Measurements on Te3SeO8 (P-1) at ambient pressure find a volume of 14.64 Å³/atom (diffraction). HSE06 gives Te3SeO8 (C2) (at 4 GPa) a mean atomic volume of 13.7 A^3/atom.

r²SCAN predicts that Cs₃TeH (Pm3̄m) has a mean atomic volume of 41.3 A^3/atom.

r²SCAN gives BeZn3SeTe3 (Pmm2) a mean atomic volume of 25.5 A^3/atom.

AM05 gives Rb₂SiH₆ (Fm3̄m) a mean atomic volume of 14.9 A^3/atom.

PBEsol gives WCoPt (Imm2) a mean atomic volume of 13.5 A^3/atom.

LDA predicts that CaPb₂Te₃ (Immm) has a mean atomic volume of 31.7 A^3/atom.

rev-vdW-DF2 gives HfTiZnIn (P4mm) (-1.2% (001) biaxial strain) a mean atomic volume of 18.2 A^3/atom.

optPBE-vdW predicts that La2In2TeSe3 (Pm) has a mean atomic volume of 28.5 A^3/atom.

SevenNet-l3i5 (machine-learned potential) predicts that Ta6C5 (C2/m) has a mean atomic volume of 12.2 A^3/atom.

HSE06 predicts that CsInSe (Cmcm) has a mean atomic volume of 36.9 A^3/atom.

LDA gives TiNbAl₂ (Fm3̄m) a mean atomic volume of 15.7 A^3/atom.

Measurements on unstrained Mg3BN3 (P63/mmc) find a volume of 12.46 Å³/atom (diffraction). r²SCAN gives magnesium boronitride (P4/mmm) (+3% (001) biaxial strain) a mean atomic volume of 11.2 A^3/atom.

MACE-MPA-0 (machine-learned potential) predicts that La₃As₂P (P3̄m1) has a mean atomic volume of 29.1 A^3/atom.

LAK gives ZrTi₂Mo (P4/mmm) a mean atomic volume of 19.0 A^3/atom.

r²SCAN+SOC predicts that Ca₂Au₃ (P3̄m1) has a mean atomic volume of 24.9 A^3/atom.

HSE06 gives half-Heusler YPdSb a mean atomic volume of 23.5 A^3/atom.